Simulation summary

Q: What does MS1 give for cubic SnCr6P (Pm-3)?
A: The volume is 12.1 Å³/atom.

Task: estimate the r²SCAN result for Hg2Cd5S4Se3 (R3m).
Answer: volume 27.1 Å³/atom

Task: estimate the r2SCAN+rVV10 result for rhombohedral TiAl2MnO6 (R3) (biaxial ε∥ = -0.5%, (0001) plane) (remark: not the ground state).
Answer: volume 9.4 Å³/atom

Q: What does SevenNet-0+D3(BJ) (machine-learned potential) give for BaSrCuAsO (Cm)?
A: The volume is 22.3 Å³/atom.

Task: estimate the GGA-PBEsol result for orthorhombic NbTa2Ti3Ge4 (Amm2) (biaxial ε∥ = +2%, (001) plane).
Answer: volume 16.3 Å³/atom

Q: What does GGA-PBEsol give for Al5CoPd3Pt (Pmm2)?
A: The volume is 13.6 Å³/atom.

Task: estimate the PET-MAD-S 1.6 (machine-learned potential) result for BaZn2Si (P63/mmc).
Answer: volume 23.4 Å³/atom

Q: What does MACE-MPA-0 (machine-learned potential) give for orthorhombic NiCaOS (Cmc21)?
A: The volume is 17.3 Å³/atom.

Task: estimate the r²SCAN result for tetragonal PbCa3Se4 (P4/mmm).
Answer: volume 27.2 Å³/atom

Task: estimate the HSE result for trigonal AlY2La3O9 (P3m1).
Answer: volume 14.2 Å³/atom

Task: estimate the GGA-PBEsol result for orthorhombic Co2Fe3Ni2 (Imm2).
Answer: volume 10.8 Å³/atom

Task: estimate the r²SCAN result for LaCoNiGa5 (C2).
Answer: volume 16.8 Å³/atom

Task: estimate the GGA-PBEsol result for monoclinic SnPbLi2S2Se2 (P2) (biaxial ε∥ = +1.5%, (001) plane).
Answer: volume 23.5 Å³/atom

Q: What does PET-OMat-S (machine-learned potential) give for tetragonal Zn2Fe2LaC (P4/mmm)?
A: The volume is 14.6 Å³/atom.

Q: What does TPSS give for tetragonal Al3PtCu2 (P4/mmm)?
A: The volume is 13.7 Å³/atom.

Q: What does CHGNet 0.3.0 (machine-learned potential) give for tetragonal CrGeAl2 (I4/mmm) (pressurized to 10 GPa)?
A: The volume is 13.4 Å³/atom.

Task: estimate the PET-OMat-S (machine-learned potential) result for NiPd3 (Cmmm).
Answer: volume 14.3 Å³/atom

Q: What does HSE give for orthorhombic Sn4PtIrCaSr (Amm2) (biaxial ε∥ = -1%, (001) plane)?
A: The volume is 23.1 Å³/atom.

As measured, N2O5 (P63/mmc) has a volume of 11.89 Å³/atom (diffraction).
Task: estimate the r2SCAN+D3(BJ) result for nitronium nitrate (N2O5) (P63/mmc).
Answer: volume 11.3 Å³/atom

Experiment gives AsS (P21/c) a volume of 24.90 Å³/atom (293 K, diffraction).
Q: What does SCAN+rVV10 give for hexagonal AsS (P63/mmc)?
A: The volume is 18.3 Å³/atom.

Task: estimate the MACE-MPA-0 (machine-learned potential) result for monoclinic Cu2Cd4S5O (C2/m).
Answer: volume 18.5 Å³/atom

Q: What does MACE-MPA-0 (machine-learned potential) give for trigonal FeSb2O6 (P-31m) (P-31m ordering, 67% unlike pairs)?
A: The volume is 12.5 Å³/atom.

Task: estimate the PET-OMat-S (machine-learned potential) result for Y3Sc2SiTe5 (C2/m) (-1.6% biaxial strain in the (010) plane).
Answer: volume 28.8 Å³/atom

Q: What does MACE-MPA-0 (machine-learned potential) give for CuPt4Ag3 (P3m1)?
A: The volume is 16.0 Å³/atom.

Q: What does SG4 give for rhombohedral Hg2Pb2SSe3 (R3m)?
A: The volume is 32.0 Å³/atom.

Task: estimate the PET-OMat-S (machine-learned potential) result for trigonal Al6Cu2AgCo (P3m1).
Answer: volume 15.2 Å³/atom

Task: estimate the MACE-MPA-0+D3(BJ) (machine-learned potential) result for Sn2S3Se (Pm).
Answer: volume 23.0 Å³/atom

Task: estimate the GGA-PBEsol result for orthorhombic Al2In3P2As3 (Imm2).
Answer: volume 24.9 Å³/atom

Q: What does GGA-PBEsol give for tetragonal Co2Rh2Y4BC (I4/mmm) (uniaxial strain ε = -0.5% along [001])?
A: The volume is 17.2 Å³/atom.

Q: What does r2SCAN-L give for hexagonal NpP (P63/mmc) (remark: doubtful: it relaxed to a cell whose proportions differ from the given one's by over 8%)?
A: The volume is 25.0 Å³/atom.

Q: What does MACE-MPA-0 (machine-learned potential) give for tetragonal In3Pt12Fe (P4/mmm)?
A: The volume is 16.2 Å³/atom.

Task: estimate the r²SCAN result for rhombohedral Zn2Pb2STe3 (R3m).
Answer: volume 33.6 Å³/atom